Computed values

DFT (PBEsol) predicts that NaAlSiO4 [I-4] (I-4 order with 33% unlike pairs) has a volume per atom of 13.6 Å³/atom. Experimentally, NaAlSiO4 (P32) has a volume of 13.44 Å³/atom (300 K, diffraction).
r2SCAN+D3(BJ) predicts that C16H11ClO [P1] (+0.5% biaxial strain in the (001) plane) has a calculated VBM–CBM gap of 2.38 eV.